* PbSnO3 [R-3c]: DFT-LDA calculated bandgap energy 1.6 eV; vs experiment: PbSnO3 (Fd-3m): band gap = 2.8 eV (powder, UV-vis diffuse reflectance)